[MS2] Cd2TeS in P4/mmm (remark: doubtful: it includes the strain energy of another functional's geometry): E_f = -0.3 eV per atom
[DFT-PBE] CSiO4 in P21: E_f = -1.8 eV per atom
[PBE+U] Cs2CoC2O6 in Fdd2, No. 43: magnetic moment per atom = 0.0 μB per atom
[DFT-PBEsol] ordered Ba0.5Ca0.5TiO3 in P4/mmm, No. 123: E_f = -3.2 eV per atom
[RPBE] CrTaS4, sheet (remark: not the ground state): magnetic moment per atom = 0.5 μB per atom
[DFT-PBEsol] HfTi2NbN4 in P2/m: cell volume per atom = 10 Å^3/atom
[DFT (LDA)] MoVS4 in P-6m2, No. 187: magnetic moment per atom = 0.1 μB per atom
[DFT-r2SCAN] wüstite (FeO): mean density of states in a window of roughly ±0.2 eV centred on E_F = 0.588 states/eV per atom, mean Fermi velocity ⟨v_F⟩ = 3.261 10⁵ m/s, electron spin polarization in an energy window around E_F = -99.97 %, largest atomic spin magnetic moment = 3.676 μ_B; vs experiment: ordered moment = 4.03 μB (for Fe, for the composition Fe₀.₉₉O, at 8 K, by neutron diffraction, on a powder)
[MS2] PtPdSi2 in P2_1/m, No. 11: mean density of states in a window of roughly ±0.2 eV centred on E_F = 0.243 states/eV per atom
[GW (G0W0 from PBE)] GaP, +3% shear strain between [110] and [001]: calculated bandgap energy = 2.0 eV; vs experiment: unstrained GaP (zinc blende, F-43m): band gap = 2.26 eV (indirect)
[DFT-PBE] ordered Cd0.5Zn0.5S in P-4m2, No. 115: cell volume per atom = 23 Å^3/atom
[DFT-PBE] CuO in P42/mmc, +2% uniaxial strain along [110], other dimensions held: wavenumber of the lowest-lying optical phonon at the Brillouin zone centre (negative if imaginary) = 172.5 cm^-1
[revPBE] CsCl-type MnRh, -1% biaxial strain in the (001) plane: magnetic moment per atom = 2.0 μB per atom
[DFT-PBE] InGaSb2 in P3m1: cell volume per atom = 33 Å^3/atom
[DFT (LDA)] HfWSi2O8 in C2/m, No. 12 (remark: doubtful: it includes the strain energy of another functional's geometry): E_f = -2.9 eV per atom
[PW91] RhCo in P3m1, No. 156, P3m1 order with 38% unlike pairs: mean density of states in a window of roughly ±0.4 eV centred on E_F = 1.327 states/eV per atom, electron spin polarization in an energy window around E_F = -15.85 %, largest atomic spin magnetic moment = 1.771 μ_B